PET-OMat-S (machine-learned potential) gives ordered Na0.5Li0.5Pd3 (space group C2/m) a V/N of 15.4 A^3/atom.
DFT-PBEsol predicts that In1 O3 Sc1 (space group R3c) has a V/N of 12.2 A^3/atom.
MACE-MPA-0 (machine-learned potential) gives Ag1 Cu7 O4 (space group P2/m) a V/N of 13.8 A^3/atom.
In the lab, Na3 O4 Sb1 (P2/c) shows a volume of 12.21 Å³/atom (diffraction). PW91 predicts that Na3 O4 Sb1 (space group P-43n) has a V/N of 15.9 A^3/atom.
When unstrained SiO2 (P3121) is measured, the volume is 12.58 Å³/atom (diffraction). PET-OMAD-S (machine-learned potential) gives alpha-quartz SiO2 (uniaxially strained by +3% along [1-100]) a V/N of 13.2 A^3/atom.
GFN1-xTB (tight binding) gives ordered Ga0.75Al0.25P (space group Amm2) (external pressure of 1.5 GPa) a V/N of 21.8 A^3/atom.
PET-OMat-S (machine-learned potential) predicts that Rb4WS4 (space group P-43m) has a V/N of 35.3 A^3/atom.
Experimentally, LiTaO3 (R3c) has a volume of 10.56 Å³/atom (diffraction). DFT-PBEsol predicts that LiTaO3 (space group Cmcm) has a V/N of 13.9 A^3/atom.
Experimentally, unstrained Co1 Se1 (P63/mmc) has a volume of 15.12 Å³/atom (diffraction). DFT-PBE predicts that Co1 Se1 (space group Cmcm) ((001) in-plane biaxial strain of -1%) has a V/N of 14.6 A^3/atom.
DFT-PBE predicts that C1 S1 W1 (space group C2/m) (external pressure of 10 GPa) has a V/N of 11.5 A^3/atom.
PET-OMAD-S (machine-learned potential) predicts that Al2 La1 O6 Y1 (space group I-42m) ((100) in-plane biaxial strain of +3%) has a V/N of 11.0 A^3/atom.
Experimentally, Pt1 Si1 (Pnma) at ambient pressure has a volume of 14.79 Å³/atom (diffraction). DFT (LDA) predicts that Pt1 Si1 (space group F-43m) (external pressure of 12 GPa) has a V/N of 17.7 A^3/atom.
PET-OMat-S (machine-learned potential) predicts that Cr3Fe3Ni2C2 (space group P-4m2) (+0.8% uniaxial strain along [110]) has a V/N of 10.6 A^3/atom.
DFT-r2SCAN gives Cu3 P1 Te4 (space group I-42m) ((100) in-plane biaxial strain of -1%) a V/N of 25.4 A^3/atom.
Experiment gives unstrained C1 Si1 (R3m) a volume of 10.35 Å³/atom (diffraction). MACE-MPA-0 (machine-learned potential) gives C1 Si1 (space group Cm) (uniaxially strained by -0.8% along [010]) a V/N of 10.9 A^3/atom.
rigid-ion Morse (force field) gives O4 Si1 Ti1 (space group P321) a V/N of 18.8 A^3/atom.